DFT results

Q: What does HSE06+D3 give for trigonal VBr₂ (vanadium(II) bromide) (P3̄m1)?
A: The computed band-gap energy is 4.0 eV.

Task: estimate the r2SCAN result for rhombohedral Al9 Co13 Ga4 Mn6 (R3̄m).
Answer: average volume per atom 12 Å^3/atom

Q: What does r2SCAN give for orthorhombic Ag1 O6 P2 (Pbam)?
A: The average volume per atom is 15 Å^3/atom.

Q: What does r2SCAN give for CsMoO2N (Pbcm)?
A: The bulk modulus B0 is 22 GPa.

Task: estimate the r2SCAN+U result for triclinic Co3 H3 O10 P2 (P1).
Answer: average volume per atom 10 Å^3/atom

When HfO2 (phase not stated) is measured, the smallest direct gap is 5.9 eV.
Q: What does HSE06 give for hexagonal HfO₂ (hafnium oxide) (P6₃/mmc)?
A: The computed minimum direct band gap is 6.61 eV.

Q: What does r2SCAN give for tetragonal HfGeO₄ (hafnium germanate) (I4₁/a)?
A: The ρ is 8.44 g/cm^3, the energy above the convex hull of competing phases is -18 meV/atom and the cohesive energy is 6.43 eV/atom.

Task: estimate the r2SCAN result for cubic B1 Ir6 Li2 (Fm3̄m).
Answer: ρ 16.28 g/cm^3, energy above the convex hull of competing phases 194 meV/atom, cohesive energy 5.87 eV/atom and D(EF) 0.65 per eV per atom

Task: estimate the an optimally tuned hybrid (PBE-based) result for monoclinic O6 Sb1 Sc1 Sr2 (P2₁/c).
Answer: tuned amount of Fock exchange in the short range 26.4 % and mean-square spread of the Wannier orbital chosen for optimal tuning 1.16 Å²

Task: estimate the r2SCAN result for Gd6CoBi2 (P-62m).
Answer: formation energy -0.6 eV/atom

Experimentally, In2 Zr1 (I41/amd) has a formation enthalpy of -114.6 kJ/mol (298 K, drop solution calorimetry in liquid aluminium).
Q: What does r2SCAN give for tetragonal In2 Zr1 (I4₁/amd)?
A: The formation energy is -0.4 eV/atom.

Task: estimate the HSE06 result for orthorhombic ordered HfI₁.₅Br₁.₅ (Pmmn).
Answer: computed minimum direct band gap 1.02 eV